Computed values

full-Heusler Ni2HfSn (Fm-3m); rVV10; longitudinal sound speed 4.44 km/s; transverse speed of sound 2.09 km/s; Debye temperature 274 K [lab value: Debye temperature 280 K (Heusler)]
Th3P4-type La3Te4; PBE; longitudinal sound speed 3.49 km/s; transverse speed of sound 1.85 km/s; Debye temperature 192 K [lab value: Debye temperature 205 K (calorimetric, low-temperature heat capacity)]
fcc cesium; rev-vdW-DF2; longitudinal sound speed 1.25 km/s; transverse speed of sound 0.604 km/s; Debye temperature 40.5 K [lab value: Cs (Im-3m): longitudinal speed of sound 1090 m/s (295 K), transverse speed of sound 590 m/s (at 12 MHz), Debye temperature 37 K (resistivity, from data between one third of the Debye temperature and the Debye temperature)]
skutterudite LaOs4Sb12; optB88-vdW; longitudinal sound speed 4.26 km/s; transverse speed of sound 2.38 km/s; Debye temperature 268 K [lab value: Debye temperature 270 K (single crystal, calorimetric, relaxation calorimetry)]
CaMn2O4 (Pbcm); rev-vdW-DF2; longitudinal sound speed 6.63 km/s; transverse speed of sound 3.87 km/s; Debye temperature 573 K
K4Si23 clathrate; AM05; longitudinal sound speed 7.73 km/s; transverse speed of sound 4.61 km/s; Debye temperature 559 K [lab value: Debye temperature 577 K (type-I clathrate)]
chalcopyrite zinc germanium arsenide; r²SCAN+D3; longitudinal sound speed 4.96 km/s; transverse speed of sound 2.88 km/s; Debye temperature 336 K [lab value: transverse speed of sound 2.73 km/s, Debye temperature 263 K (from elastic constants)]
berthierite (FeSb2S4) (Pnma); AM05; longitudinal sound speed 4.27 km/s; transverse speed of sound 2.42 km/s; Debye temperature 297 K [lab value: Debye temperature 247 K (orthorhombic berthierite, ceramic, calorimetric, heat capacity below 6 K)]